Computed values

Q: What does rev-vdW-DF2 give for GeSnO₂Br₂ (P4mm)?
A: The volume per atom is 18.5 Å^3/atom.

Q: What does MACE-MPA-0+D3(BJ) (machine-learned potential) give for HfZr₂Pt₄Bi₄ intermetallic (Fmm2)?
A: The volume per atom is 24.4 Å^3/atom.

Task: estimate the r2SCAN+rVV10 result for lead tin selenide (PbSnSe₂) (Amm2) (-1% uniaxial strain along [010]).
Answer: volume per atom 27.4 Å^3/atom

Task: estimate the DFT-r2SCAN result for AgPtCu₂ intermetallic (P2/c) (+2% biaxial strain in the (001) plane).
Answer: volume per atom 14.5 Å^3/atom

Task: estimate the DFT (LDA) result for Cd2SeTe (P-4m2) (+3% uniaxial strain along [100]).
Answer: volume per atom 30.7 Å^3/atom

Task: estimate the DFT-PBEsol result for Cs2AlInC4O12 (P-1).
Answer: volume per atom 14.0 Å^3/atom

Q: What does PET-OMAD-S (machine-learned potential) give for GaAl₃AsSb₃ (P3m1) (+1% biaxial strain in the (10-10) plane)?
A: The volume per atom is 27.9 Å^3/atom.

Q: What does DFT-PBEsol give for Ba2AsBr (R-3m)?
A: The volume per atom is 37.1 Å^3/atom.

Q: What does DFT-r2SCAN give for NiRu₃Co₂ intermetallic (Amm2) (+3% biaxial strain in the (100) plane)?
A: The volume per atom is 12.7 Å^3/atom.

Task: estimate the vdW-DF3-opt1 result for KTaO₃ (potassium tantalum oxide) (Pm3̄m).
Answer: volume per atom 12.7 Å^3/atom
As measured, it has a volume of 12.69 Å³/atom (298 K, diffraction).

Task: estimate the LAK result for FeAlSn intermetallic (I4mm) (remark: doubtful: the run may have ended in a false, metastable or unconverged electronic or spin state).
Answer: volume per atom 16.2 Å^3/atom

Task: estimate the DFT-r2SCAN result for Ca₅Cd intermetallic (C2/m).
Answer: volume per atom 38.1 Å^3/atom

Q: What does DFT-r2SCAN give for calcium platinum oxide (Ca₂PtO₄) (Cmmm) (at 12 GPa)?
A: The volume per atom is 13.2 Å^3/atom.

Task: estimate the DFT-HSE06 result for CsRbNa₂SeS (Pm).
Answer: volume per atom 31.0 Å^3/atom

Task: estimate the DFT-r2SCAN result for Ag5PdAl9 (R3) (+1.2% biaxial strain in the (10-10) plane).
Answer: volume per atom 17.5 Å^3/atom

Task: estimate the DFT-PBEsol result for A15 V₃Pt.
Answer: volume per atom 13.4 Å^3/atom
When it is measured, the volume is 13.89 Å³/atom (diffraction).

Q: What does vdW-DF3-opt2 give for Na₂BrI (P4/mmm)?
A: The volume per atom is 29.8 Å^3/atom.

Task: estimate the DFT-r2SCAN result for MoRh₃Co₂ intermetallic (P6̄m2).
Answer: volume per atom 13.3 Å^3/atom

Task: estimate the DFT-HSE06 result for HgPbTe2 (P-4m2).
Answer: volume per atom 41.6 Å^3/atom

Q: What does SevenNet-l3i5 (machine-learned potential) give for SrAl2SnO6 (R32)?
A: The volume per atom is 10.7 Å^3/atom.

Task: estimate the DFT (LDA) result for GaS (gallium monosulfide) (I4/mmm).
Answer: volume per atom 17.2 Å^3/atom
Experimentally, GaS (P63/mmc) has a volume of 21.57 Å³/atom (diffraction).

Q: What does DFT (LDA) give for fcc argon?
A: The volume per atom is 30.1 Å^3/atom.

Task: estimate the rVV10 result for C16H4Cl4N4 (P-1).
Answer: volume per atom 12.4 Å^3/atom
Experiment gives C16H4Cl4N4 (P-1) a volume of 12.89 Å³/atom (296 K, diffraction).

Task: estimate the DFT (LDA) result for cobalt lithium silicide (Co₂LiSi) (Fm3̄m).
Answer: volume per atom 9.5 Å^3/atom

Task: estimate the r2SCAN+D3(BJ) result for SbSeBr (antimony selenide bromide) (P3m1).
Answer: volume per atom 29.8 Å^3/atom

Q: What does MACE-MPA-0 (machine-learned potential) give for CeIrCoSi2 (I-4m2)?
A: The volume per atom is 16.3 Å^3/atom.

Q: What does DFT-PBEsol give for Be₂SnGePAs₃ (P1) (at 1 GPa)?
A: The volume per atom is 20.0 Å^3/atom.

Task: estimate the MACE-MPA-0 (machine-learned potential) result for NbGaO2 (R-3m).
Answer: volume per atom 13.8 Å^3/atom

Task: estimate the DFT-r2SCAN result for V9MoW (Cm).
Answer: volume per atom 13.7 Å^3/atom

Task: estimate the DFT-r2SCAN result for TiNi (nickel titanium) (R3̄m).
Answer: volume per atom 13.8 Å^3/atom
Experimentally, TiNi (P21/m) has a volume of 13.73 Å³/atom (diffraction).

Q: What does DFT-PBEsol give for AuSnSb (P3m1)?
A: The volume per atom is 24.3 Å^3/atom.

Task: estimate the rev-vdW-DF2 result for AlSbSe (Cm).
Answer: volume per atom 29.5 Å^3/atom